Calculated properties

compound; space group; functional; cell volume per atom [Å3/atom]; experimental value
orthorhombic CsBe3SeI5; C2221; r²SCAN+rVV10; 34.0; -
orthorhombic K2NaInAs2; Ibam; DFT-HSE06; 29.6; volume = 29.26 Å³/atom (diffraction)
cubic NaPd3O4; Pm-3n; DFT-PBE; 11.7; -
orthorhombic P3N3Cl3F3; Cmc21; r²SCAN+D4; 18.2; -
monoclinic Lu3GaO6; P21/c; DFT-PBE; 12.3; -
orthorhombic CeLuO3; Pnma; DFT-r2SCAN; 14.4; -
Rb3GdF6; I4/m; DFT-r2SCAN; 21.3; -
monoclinic CsAgCd2P2; C2/m; r²SCAN+rVV10; 25.8; -